| Crystal | Symmetry | Case | experiment | Theory | Remark | Volume [Å³ per atom] |
|---|---|---|---|---|---|---|
| NbTi2N3 | P-3m1 | - | - | SevenNet-l3i5 (machine-learned potential) | - | 10.1 |
| Sn2Ag4Na | R-3m | - | - | SevenNet-0 (machine-learned potential) | - | 22.0 |
| MgInAlO4 | R3m | +0.8% biaxial strain in the (0001) plane | - | MACE-MPA-0 (machine-learned potential) | - | 11.7 |
| MoW2NbS8 | P3m1 | - | - | GFN1-xTB (tight binding) | - | 17.0 |
| AlCo2Ti | P4/mmm | - | - | EAM (force field) | - | 13.9 |
| AgO4I | I-42m | under biaxial strain of -2% in the (001) plane | unstrained AgO4I (I41/a): volume 14.51 Å³/atom (diffraction) | vdW-DF | - | 17.4 |
| L11 CuPt | - | under biaxial strain of -0.5% in the (0001) plane | - | PBEsol | - | 13.4 |
| WMo5N6 | C2/m | - | - | PBE | - | 10.1 |
| Cs2PbSnBr6 | Fm-3m | +1.6% uniaxial strain along [001] | - | LDA | - | 38.2 |
| Ta5WC6 | Cmmm | - | - | MACE-MPA-0 (machine-learned potential) | - | 11.1 |
| CsCl-type AlRu | - | - | volume 13.39 Å³/atom (diffraction) | r²SCAN | - | 13.3 |
| Al3As2Sb | C222 | - | - | PBE | - | 25.7 |
| Hg2TeS | P4/mmm | under 1 GPa | - | LDA | - | 23.1 |
| Ga4AsSb3 | P-43m | - | - | PBEsol | - | 27.0 |
| CuNa2F4 | P21/c | - | volume 12.26 Å³/atom (diffraction) | r²SCAN | - | 11.9 |
| KHTa2O6 | R3 | - | - | PBE | - | 14.9 |
| zinc-blende InAs | F-43m | +2% uniaxial strain along [001] | unstrained InAs (F-43m): volume 27.79 Å³/atom (diffraction) | PBEsol | - | 28.4 |
| Pb3SSe2 | Immm | - | - | PBE | - | 29.1 |
| TiNbN2 | P4/mmm | - | - | PET-OMAD-S (machine-learned potential) | - | 10.0 |
| Al3GaN4 | Pm | under biaxial strain of -2% in the (010) plane | - | PBEsol | - | 10.4 |
| Li2MnTa3O8 | R3m | - | - | PBEsol | - | 11.3 |
| Ga4SbP3As2 | Cm | under biaxial strain of +1% in the (001) plane | - | SevenNet-0 (machine-learned potential) | doubtful: it relaxed to a cell whose proportions differ from the given one's by over 8% | 23.4 |
| purple plague (AuAl2) | Fm-3m | at 20 GPa | AuAl2 (Fm-3m) at ambient pressure: volume 18.00 Å³/atom (diffraction) | EAM (force field) | - | 16.2 |
| HfSnO4 | P-421m | -1.5% axial strain in the [110] direction | - | r²SCAN | - | 12.2 |